MS1 gives C14 TiCr2 (P63/mmc) (-1% biaxial strain in the (0001) plane) a cell volume per atom of 13.0 Å³ per atom. Experimentally, unstrained TiCr2 (P63/mmc) has a volume of 14.05 Å³/atom (diffraction).

GW (G0W0@PBE) predicts that M-carbon (C) has a calculated minimum vertical band gap of 5.922 eV. In experiments on C (diamond, Fd-3m), the smallest direct gap is 7.4 eV (300 K).

optB86b-vdW gives Ti$_{2}$Cu$_{7}$ (Fmmm) (remark: doubtful: it includes the strain energy of another functional's geometry) a heat of formation of -0.05 eV per atom.

GGA-PBEsol predicts that KLaZrSnO$_{6}$ (I-4) (-1% biaxial strain in the (110) plane) has a cell volume per atom of 13.3 Å³ per atom.